First-principles data

- ordered ScSi0.75Ge0.25 (No. 8): MACE-MPA-0 (machine-learned potential) mean atomic volume 18.3 Å³ per atom
- ordered Ag2HgSi0.5Ge0.5S4 (No. 6): DFT-r2SCAN mean atomic volume 22.7 Å³ per atom
- KNa2YCl6 (R3): DFT-PBEsol mean atomic volume 27.5 Å³ per atom
- ScU3Co6Ge2 (P3m1): SevenNet-0 (machine-learned potential) mean atomic volume 14.7 Å³ per atom
- BaTiF6 (No. 225): DFT-PBEsol mean atomic volume 21.8 Å³ per atom
- YPd2Sn2 (No. 129): DFT-PBEsol mean atomic volume 21.1 Å³ per atom
- ordered Al0.625In0.125Ga0.25Sb0.5As0.5 (No. 1): HISS+SOC mean atomic volume 26.9 Å³ per atom
- Ca4MgCo3S8 (No. 42): PET-OMat-S (machine-learned potential) mean atomic volume 19.3 Å³ per atom
- ordered CuS0.5Te0.5 (No. 122): DFT-PBEsol mean atomic volume 20.2 Å³ per atom
- SrPbZr3O8 (No. 8): LC-ωPBE mean atomic volume 15.6 Å³ per atom
- ZrPd2Zn2 (No. 127): DFT-PBEsol mean atomic volume 15.4 Å³ per atom
- TiNiAl6 (No. 5): DFT-r2SCAN mean atomic volume 14.8 Å³ per atom
- YTa2Ge2 (No. 139): PET-OMAD-S (machine-learned potential) mean atomic volume 19.0 Å³ per atom
- CaLaIrCu (No. 38): DFT-r2SCAN mean atomic volume 23.5 Å³ per atom
- Cd2SnGeAs4 (I-42m): PET-OMat-S (machine-learned potential) mean atomic volume 28.0 Å³ per atom
- SbSeBr (No. 156): HSE06+D3 mean atomic volume 30.3 Å³ per atom
- ordered Cd0.75Zn0.25S0.75Te0.25 (No. 156): Stillinger-Weber (force field) mean atomic volume 25.4 Å³ per atom
- ordered ZnSi0.5Ge0.5P2 (No. 82): DFT-PBEsol mean atomic volume 19.2 Å³ per atom
- Sr2Ag2ZrSe2S3 (No. 12): DFT-HSE06 mean atomic volume 23.8 Å³ per atom
- In6Ga2Te5SeS2 (Cm): rev-vdW-DF2 mean atomic volume 31.6 Å³ per atom
- YSc2Al (No. 99): DFT-PBEsol mean atomic volume 23.3 Å³ per atom
- AgZnGa (No. 156): DFT-PBEsol mean atomic volume 15.9 Å³ per atom
- Y2Sc2GeBiTe2 (No. 10): BEEF-vdW mean atomic volume 27.8 Å³ per atom
- Ta2VMo3 (No. 166): DFT-r2SCAN mean atomic volume 16.4 Å³ per atom
- Mg2Zn4In3GaO12 (Pm): MACE-MPA-0+D3(BJ) (machine-learned potential) mean atomic volume 12.6 Å³ per atom
- Sc2AgGa (No. 123): DFT-PBEsol mean atomic volume 18.8 Å³ per atom
- Zr5RhZn4 (No. 123): DFT-PBEsol mean atomic volume 17.7 Å³ per atom
- Al2Si2SO5 (No. 8): SevenNet-l3i5 (machine-learned potential) mean atomic volume 12.2 Å³ per atom
- LaGa2 (P6/mmm): DFT-HSE06 mean atomic volume 24.0 Å³ per atom [lab value: volume = 23.79 Å³/atom (diffraction)]
- Ta2RuFe3 (No. 194): DFT-PBEsol mean atomic volume 13.0 Å³ per atom
- LaSe2 (No. 14): DFT-r2SCAN mean atomic volume 26.3 Å³ per atom
- BaNiO2 (No. 152): DFT-PBEsol mean atomic volume 15.8 Å³ per atom [lab value: BaNiO2 (Cmcm): volume = 15.66 Å³/atom (diffraction)]